Computed values

According to GGA-PBEsol, ordered In0.5Al0.5As0.5Sb0.5 (Pmm2) ((100) plane strained biaxially by -1.2%) has an E_strain of 2.993 meV per atom and an average of the two in-plane principal stresses (tension taken as positive) of -1.319 GPa.
According to HSE, BaPbSe3 (C2/m) has a mean nearest-neighbour (NN) distance of lead for a coordination number of 4 of 3.003 angstrom.
At the PBEsol+D3 level, trigonal BaSi2 (P-3m1) (+1.5% biaxial strain in the (0001) plane) shows a mean atomic volume of 24.5 Å³/atom. In experiments on unstrained BaSi2 (P-3m1), the volume is 25.20 Å³/atom (diffraction).
At the r²SCAN level, ordered In2Sb0.5P0.5Bi (I-4) ((001) plane strained biaxially by +3%) shows an ε⊥ (normal to the (001) plane) of -3.394 %.
At the HSE12s level, LiRb2OCl (P4/mmm) shows a theoretical smallest valence-to-conduction band gap at the same k-point of 3.752 eV.
According to HSE, ordered Mg0.5Zn0.5SnO3 (Imm2) has a ρ_calc of 4.202 g/cm^3, an average nearest-neighbor distance ⟨dNN⟩ of 1.955 angstrom, an a of 5.875 angstrom, a b lattice parameter of 6.387 angstrom, a length of lattice vector c of 8.911 angstrom and a mean nearest-neighbour (NN) distance of zinc for a coordination number of 5 of 2.074 angstrom.
According to GGA-PBEsol, Mg2LuAg (F-43m) has a lowest optical-branch frequency at the BZ center (negative for an imaginary mode) of 97.32 cm-1, a total EPC strength λ of 0.299 and an electron mean free path (EMFP) at room temperature of 9.069 nm.
According to PET-MAD-S 1.6 (machine-learned potential), Li4OBr2 (I4/mmm) (uniaxial [110] strain of +2.25%) has a lowest optical-branch frequency at the BZ center (negative for an imaginary mode) of 82.30 cm-1.
At the rMS-RPBEl level, PdTi6Sb2 (P-62m) shows a density of states within about 0.2 eV of the Fermi energy of 0.788 states/eV per atom.
At the PET-OMAD-S (machine-learned potential) level, AlRu3Nb4 (P4/mmm) shows a lowest optical-branch frequency at the BZ center (negative for an imaginary mode) of 59.74 cm-1.
At the GGA-PBEsol level, Cs2KAlH6 (Fm-3m) shows a hole conductivity effective mass (directional harmonic mean) of 3.024 m_e, a Voigt–Reuss–Hill shear modulus of 17.51 GPa, a modulus of elasticity (Hill average) of 42.22 GPa, a C11 of 48.71 GPa and a C12 of 11.50 GPa.
At the HSE level, LiRbGeF6 (P312) shows a theoretical smallest valence-to-conduction band gap at the same k-point of 8.770 eV.
At the GGA-PBEsol level, BaSr5Ni2O8 (C2) (remark: doubtful) shows a conduction-band effective mass of 2.46 m_e.
According to mBEEF, CdSiPAs (I212121) (cell parameters taken from MgSiPAs) has a theoretical bandgap energy of 1.61 eV.
According to N12, MnCr2Ta (F-43m) has a mean atomic volume of 12.5 Å³/atom.
According to r²SCAN, InAl2SbAs2 (Immm) has a mean atomic volume of 21.9 Å³/atom.